lanthanum rhodium tin antimonide (La3Rh3SnSb2) (Amm2, No. 38) | MACE-MPA-0 (machine-learned potential) | ΔHf: -0.96 eV atom⁻¹
magnesium tantalum oxide (MgTa2O6) (P42/mnm, No. 136), (001) surface plane, 18.4 Å thick film | HSE06@PBE | calculated bandgap energy: 4.66 eV; vs experiment: bulk MgTa2O6 (P42/mnm): band gap = 4.28 eV (absorption edge in optical transmission)